compound; symmetry; case; expt.; theory; remark; result
(110)-oriented Heusler GaRu₂V surface; -; t_film = 6.3 Å; -; r2SCAN+SOC; -; work function 4.68 eV
1T-niobium diselenide; -; -; -; r2SCAN; -; N(E) within ~0.4 eV of EF 0.527 states/eV per atom
Cu₄Pt₃Fe; P1̄, triclinic; -; -; HSE06; -; "N(E) within ~0.4 eV of EF 0.273 states/eV per atom; electron spin polarization in an energy window around EF -12.34 %; largest local spin magnetic moment μ_spin 3.377 Bohr magnetons"
cadmium oxide (CdO); I4/mcm, tetragonal; (101) face, t_film = 8.0 Å; bulk CdO (Fm-3m): smallest direct gap 2.35 eV (295 K); r2SCAN+rVV10; -; theoretical direct band gap 1.031 eV
(112̄0)-oriented Cd₂RaAs₂ surface; P3̄m1, trigonal; t_film = 9.1 Å; -; HSE06; -; theoretical band gap Eg 0.91 eV
NbRu2Al; Fm-3m; Cu substituting for Al, 1 in 8; -; HSE06; -; N(E) within ~0.4 eV of EF 0.281 states/eV per atom
lanthanum oxide (La₂O₃); R3̄, rhombohedral; Y incorporated on the La sublattice (site 2 of 3), substituted fraction x = 1/12; -; r2SCAN; -; "lattice parameter a 6.209 angstrom; c-axis lattice parameter 16.55 angstrom; average nearest-neighbor distance at the 6-coordinate dopant site 2.323 angstrom; atomic volume change ΔΩ/Ω0 -2.063 %"
(101̄0)-oriented Sn₄Cu₃Au surface; P3̄m1, trigonal; t_film = 3.6 Å; -; r2SCAN; doubtful; N(E) within ~0.2 eV of EF 0.434 states/eV per atom
Cu₂Ba₂O₃; P1̄, triclinic; -; -; HSE06; -; cell volume per atom 21.3 A^3/atom
CrLiBr₄; P2/m, monoclinic; -; -; HSE06; doubtful: it includes the strain energy of another functional's geometry; formation energy -1.31 eV atom⁻¹
(110)-oriented AcBr₂I surface; Cmcm, orthorhombic; t_film = 8.9 Å; -; LDA; -; ionization energy 6.17 eV
SnPtS; Pca2₁, orthorhombic; neutral Xe interstitial, 24-atom cell, μi = μi(pure element); -; r2SCAN+SOC; doubtful: it includes the strain energy of another functional's geometry; energy of formation 10.33 eV
Hf4ZrC5; I4/mmm; -; -; PBEsol; -; formation energy -0.99 eV atom⁻¹
paratellurite (tellurium dioxide); -; (101) face, t_film = 4.1 Å; bulk TeO2 (alpha-TeO2 (paratellurite), P41212): smallest direct gap 3.79 eV (powder, diffuse reflectance spectroscopy); HSE06; -; theoretical direct band gap 3.196 eV
Co₈NbTa₃; P4̄m2, tetragonal; -; -; PBEsol+DMFT; -; "max. long-lived d moment (PM state) 0.279 Bohr magnetons; maximum instantaneous local moment of a d shell 1.755 Bohr magnetons"
(101̄0)-oriented Bi₂SbTe surface; R3̄m, rhombohedral; t_film = 4.0 Å; -; MACE-MPA-0 (machine-learned potential); -; E_surf 0.33 J/m^2
NaSnBr3; Cmc21; sheet, 2 layers; -; rVV10; -; theoretical direct band gap 2.470 eV
(001)-oriented NbSi surface; P2₁3, cubic; t_film = 10.0 Å; -; r2SCAN; -; N(E) within ~0.2 eV of EF 0.518 states/eV per atom
Sn₂La₆NO; Fm3̄m, cubic; -; -; vdW-DF3-opt2; -; N(E) within ~0.4 eV of EF 0.763 states/eV per atom
Mo2Al; P-3m1; (10-11) surface, 4.4 Å film; -; EAM (force field); -; E_surf 2.19 J/m^2
LaRhNiSnSb; P4/nmm; (100) surface, 4.4 Å film; -; r2SCAN; -; "average nearest-neighbor distance ⟨dNN⟩ 2.600 angstrom; film thickness measured between the outermost atomic centers 3.075 angstrom; shortest interatomic distance 2.545 angstrom"
(110)-oriented GaBaLiP₂ surface; C2/m, monoclinic; t_film = 7.6 Å; -; r2SCAN+D3(BJ); -; ionization energy 3.87 eV
Hg₄PbSe₅; Imm2, orthorhombic; -; -; r2SCAN; -; theoretical direct band gap 0.898 eV
(010)-oriented CdSiN₂ surface; Pna2₁, orthorhombic; t_film = 16.7 Å; -; HSE06; -; E_surf 1.83 J/m^2
Pd₆MnSb; P4/mmm, tetragonal; -; -; PBEsol; -; magnetic moment 0.57 μB/atom
SnSeTe; Pnma; -; -; MS-B86bl; -; N(E) within ~0.4 eV of EF 0.255 states/eV per atom
HgLiKF₆; P312, trigonal; -; -; MS-PBEl; doubtful: the average over energy may be far from the value at the Fermi level itself, and can even change the other way; N(E) within ~0.4 eV of EF 0.609 states/eV per atom
NiCoIn₂Sb₂; R3m, rhombohedral; -; -; MACE-MPA-0 (machine-learned potential); -; incompressibility 75 GPa
NbIr; Pmma; Zr substituting for Nb (site 1 of 2), 1 in 12; -; r2SCAN; -; N(E) within ~0.4 eV of EF 0.832 states/eV per atom
GaIn₃Se₄; P6̄m2, hexagonal; Sb incorporated on the Se sublattice (site 1 of 4), substituted fraction x = 1/24; -; vdW-DF2; doubtful; "total spin magnetic moment of the cell 0.100 Bohr magnetons; largest local spin magnetic moment μ_spin 0.018 Bohr magnetons"
cesium strontium fluoride (CsSrF₃); P4/mbm, tetragonal; neutral vacant F site (4-fold site), 40-atom cell, μi = μi(pure element); -; PBEsol; -; energy of formation 6.23 eV
InRuLa; P31m, trigonal; neutral La-on-Ru antisite defect (next to 3 In and 6 La), supercell size: 27 atoms; -; r2SCAN; -; N(E) within ~0.4 eV of EF 0.687 states/eV per atom